NbWMo2S8 (space group P-6m2), at 1 GPa
functional: GFN1-xTB (tight binding)
cell volume per atom: 17 A^3/atom

ordered W₀.₅Mo₀.₅O₃ (space group P4/n), under uniaxial strain of -2% in the [100] direction
functional: DFT-PBEsol
cell volume per atom: 13 A^3/atom

TiNbRh₄Al₂ intermetallic (space group Pmm2)
functional: r²SCAN+rVV10
electronic density of states near the Fermi level (within about 0.2 eV): 0.651 states/eV per atom

magnesium cobalt nickel carbide (Mg₂Co₃Ni₃C₂) (space group P4̄m2)
functional: MACE-MPA-0 (machine-learned potential)
incompressibility: 159 GPa

rutile VO2 (space group P42/mnm)
functional: DFT-PBE
D_calc: 4.564 g cm⁻³
average nearest-neighbor distance: 1.931 angstrom
cell parameter a: 4.601 angstrom
c-axis lattice parameter: 2.851 angstrom
average nearest-neighbor distance at the 6-coordinate V site: 1.938 angstrom
experiment: density 4.65 g/cm³ (tetragonal, theoretical density), a = 4.54 Å (rutile, X-ray diffraction)

rubidium zirconium oxide (Rb₂Zr₂O₅) (space group P4/mmm)
functional: DFT-PBEsol
remark: doubtful: it includes the strain energy of another functional's geometry
E_form: -2.7 eV/atom

tin magnesium oxide (SnMgO₂) (space group P4mm)
functional: PBE+D3(BJ)
cell volume per atom: 17 A^3/atom

ordered In₀.₅Ga₀.₅Te (space group I4/mcm), (001) biaxial strain, ε = +3.6%
functional: DFT-PBEsol
strain energy per atom: 10.89 meV atom⁻¹
avg. in-plane stress (+ = tension): 1.626 GPa

magnesium tin oxide (MgSnO₃) (space group Pm3̄m)
functional: DFT-PBE
remark: doubtful
orientationally averaged effective hole mass (harmonic average): 1.231 m0

titanium zirconium molybdenum silicide (Ti₂ZrMoSi₄) (space group C2/m)
functional: DFT-PBE
E_form: -0.5 eV/atom

tantalum molybdenum sulfide (TaMoS₄) (space group P6̄m2)
functional: rev-vdW-DF2
electronic density of states near the Fermi level (within about 0.2 eV): 0.391 states/eV per atom
G_H: 35.31 GPa
Hill-averaged Young's modulus: 89.09 GPa
C11: 215.5 GPa
C12: 65.99 GPa
C13: 11.40 GPa

BaAl₄ intermetallic (space group I4/mmm), (100) biaxial strain, ε = -3%
functional: DFT-PBE
cell volume per atom: 23 A^3/atom

strontium titanium ruthenium oxide (Sr₂TiRuO₆) (space group I4/m)
functional: DFT-PBEsol
theoretical VBM–CBM gap: 0.0 eV

ordered ScIn₀.₅Al₀.₅O₃ (space group P6̄m2), under 16 GPa pressure
functional: DFT (r2SCAN)
remark: doubtful
orientationally averaged effective hole mass (harmonic average): 1.859 m0

MgCdSe2 (space group R3m)
functional: DFT (LDA)
softest optical mode frequency at q = 0 (negative if unstable): 41.76 1/cm

HfWN2 (space group C2/m)
functional: PW91
remark: doubtful: it includes the strain energy of another functional's geometry
E_form: -0.8 eV/atom

MnGeO₃ ilmenite
functional: DFT-PBEsol
cell parameter a: 5.021 angstrom
c-axis lattice parameter: 14.38 angstrom
D_calc: 5.573 g cm⁻³
average nearest-neighbor distance: 1.928 angstrom
distance from oxygen to the closest atom in its first coordination shell: 1.891 angstrom
longest O–X distance (X = first-shell neighbor): 2.074 angstrom
experiment: a = 5.015, c = 14.331 Å (ilmenite); MnGeO3 (orthopyroxene (enstatite type), Pbca): density 4.777 g/cm³ (X-ray lattice constants)

BP (space group Fm-3m)
functional: DFT-PBEsol
incompressibility: 170 GPa
experiment: BP (F-43m): bulk modulus 172 GPa

tin platinum sulfide (SnPtS₄) (space group C2/m), (001) biaxial strain, ε = -1.5%
functional: PET-MAD-S 1.6+D3(BJ) (machine-learned potential)
cell volume per atom: 20 A^3/atom

tetragonal ZrO₂
functional: rev-vdW-DF2
theoretical direct band gap: 4.103 eV
experiment: ZrO2 (tetragonal, P42/nmc): smallest direct gap 5.87 eV (film, nanostructure, 5 nm layers in Al2O3 nanolaminate, Al2O3 absorption subtracted, optical transmission and reflection)

beta-quartz SiO₂, (0001) biaxial strain, ε = +4.5%
functional: non-SCC DFTB (tight binding)
strain energy per atom: 22.41 meV atom⁻¹
avg. in-plane stress (+ = tension): 6.174 GPa

ordered Ba₀.₅Sr₀.₅RuO₃ (space group Imm2), (001) biaxial strain, ε = +0.8%
functional: DFT-PBE
net spin moment: 0.4 Bohr magnetons per atom

PdAu intermetallic (space group R3̄m), +1% biaxial strain in (0001), no Poisson relaxation
functional: DFT-PBEsol
average Fermi velocity: 4.892 10⁵ m/s
strain energy per atom: 3.897 meV atom⁻¹
avg. in-plane stress (+ = tension): 3.837 GPa

YAl₂ intermetallic (space group Fd3̄m)
functional: DFT-PBE
cell volume per atom: 20 A^3/atom